| compound | space group | case | method | remark | result | measured |
|---|---|---|---|---|---|---|
| SnGeO$_{4}$ | Cmmm | +3% biaxial strain in the (001) plane | rev-vdW-DF2 | without LO-TO splitting | highest-frequency Γ mode without LO–TO splitting 686 1/cm | - |
| hafnium titanate (HfTiO$_{4}$) | C2/m | +3% uniaxial strain along [010] | GGA-PBEsol | - | theoretical energy gap 2.70 eV | HfTiO4 (orthorhombic, Pbcn): optical gap = 3.42 eV (film, annealed, indirect allowed transition, XPS Hf:Ti 0.38:0.62, optical absorption) |
| β-Si3N4 | P63/m | started as P63/m | GGA-PBE | - | theoretical smallest valence-to-conduction band gap at the same k-point 4.446 eV | Si3N4 (Fd-3m): band gap = 4.85 eV (powder, soft X-ray emission and absorption) |
| L10 PtMn | - | - | GGA-PBE | not the ground state | net spin moment 2.21 μ_B/atom | - |
| NaCl-type thallium bromide | - | +1.2% uniaxial strain along [001] | GGA-PBEsol | - | strain-induced change in total energy 0.654 meV per atom; uniaxial normal stress (compression negative) 0.511 GPa | - |
| La$_{2}$IrSn$_{4}$ | Amm2 | +3% biaxial strain in the (010) plane, other dimensions held | GGA-PBEsol | - | density of states within about 0.2 eV of the Fermi energy 0.562 states/eV per atom; strain-induced change in total energy 21.62 meV per atom; average in-plane normal stress (+ tensile, − compressive) 4.357 GPa | - |
| Ge2Sc2Te5 | Cm | - | LDA | - | m$_{h}$* (harmonic average over directions) 0.241 m_e | - |
| PbZnSSe | P3m1 | on the lattice of CdZnSSe | r²SCAN | - | theoretical smallest valence-to-conduction band gap at the same k-point 1.358 eV | - |
| ScGe$_{2}$SbS$_{5}$ | P3m1 | - | LDA | - | ΔH$_{f}$ -0.81 eV per atom | - |
| O3-NaRhO$_{2}$ | - | - | PET-OMat-S (machine-learned potential) | - | mean atomic volume 11.1 Å3/atom | volume = 10.75 Å³/atom (diffraction) |
| Ni$_{2}$HfTiO$_{6}$ | R3 | - | GGA-PBE | - | theoretical energy gap 1.17 eV | - |
| cubic perovskite RbMnF3 | Pm-3m | - | LDA | doubtful | m$_{h}$* (harmonic average over directions) 2.498 m_e | - |
| MoNiGe$_{4}$ | R$\bar{3}$m | - | PET-OMat-S (machine-learned potential) | - | mean atomic volume 16.8 Å3/atom | - |
| Zn$_{2}$SeTe | P3m1 | - | r²SCAN | - | m$_{h}$* (harmonic average over directions) 0.277 m_e | - |
| TaVO$_{5}$ | Pmn2$_{1}$ | - | PBE0+D3(BJ) | - | theoretical energy gap 3.95 eV | - |
| Hf$_{2}$ZrNbO$_{8}$ | Pmm2 | - | GGA-PBEsol | doubtful | density of states within about 0.4 eV of the Fermi energy 0.307 states/eV per atom | - |